* MoSi2-type Au2Al: DFT-PBEsol (remark: without LO-TO splitting) highest zone-center phonon frequency 201 cm-1
* Pb4 Pd1 (space group Ccce), +1% axial strain in the [010] direction: DFT-PBEsol (remark: doubtful) density of states within about 0.2 eV of the Fermi level 0.507 states/eV per atom, energy relative to the unstrained cell 0.161 meV/atom
* Ge4OS3 (space group Pm), -2.4% uniaxial strain along [010]: rev-vdW-DF2 lattice constant a 4.514 Å, lattice constant b 3.429 Å, lattice constant c 10.24 Å, density 4.226 g/cm³, mean distance to the nearest neighbour 2.254 Å, shortest distance from Ge to its first shell of neighbours 1.976 Å
* S3 Se3 Sn2 Ta1 (space group P3m1), at the lattice parameters of VSn2S3Se3: PBE+D3(BJ) mean distance to the nearest neighbour 2.598 Å, mean distance from the Ta site to its 6 nearest neighbours 2.623 Å
* Cd1 S3 Se1 Zn3 (space group P3m1), +3% (0001) biaxial strain: Stillinger-Weber (force field) lowest optical phonon at the zone centre (negative if imaginary) 60.57 cm⁻¹
* N3 Sc2 Y1 (space group P-3m1): SevenNet-l3i5 (machine-learned potential) (remark: without LO-TO splitting) highest zone-center phonon frequency 632 cm-1
* CoNiSi2 (space group Pmn21), +2% biaxial strain in the (100) plane: DFT-PBE lattice constant a 3.052 Å, lattice constant b 5.326 Å, lattice constant c 5.917 Å, density 6.002 g/cm³, mean distance to the nearest neighbour 2.290 Å, shortest distance from Co to its first shell of neighbours 2.304 Å
* D019 Ti3Sn (space group P63/mmc): DFT-PBE computed band gap 0.00 eV
* Ba4Hf3ZrS12 (space group P-1), -2% uniaxial strain along [001]: DFT (r2SCAN) volume 24.4 Å³/atom
* Ba2SrZr3O9 (space group Cmmm), at 5 GPa: DFT (r2SCAN) computed band gap 3.82 eV
* Se2 V1 (space group P-3m1): hybrid DFT (HSE06) (remark: not the ground state; doubtful) net magnetic moment 0.37 μB/atom
* O3 Sn1 Zr2 (space group P-6m2): DFT-PBEsol formation energy -2.23 eV/atom
* C1 Hf1 Mo4 N4 (space group Imm2): DFT (LDA) density of states within about 0.2 eV of the Fermi level 0.513 states/eV per atom
* Cu1 Mn1 O2 (space group C2/m), +5.4% shear deformation between [001] and [010]: DFT-PBE (remark: not the ground state) density of states within about 0.2 eV of the Fermi level 0.077 states/eV per atom, spin polarisation near the Fermi level 99.54 %, largest spin moment on one atom 3.724 μB, energy relative to the unstrained cell 2.300 meV/atom, shear stress 1.165 GPa; vs experiment: unstrained Cu1 Mn1 O2 (C2/m): ordered moment = 3.03 μB (for Mn, 4 K, neutron powder diffraction)
* C2 Ge2 Nb1 Zr3 (space group Cmm2): DFT-PBE formation energy -0.09 eV/atom
* wurtzite SiGe (space group P6_3mc), -1.2% axial strain in the [11-20] direction: DFT (r2SCAN) energy relative to the unstrained cell 1.645 meV/atom, uniaxial stress, positive in tension -2.037 GPa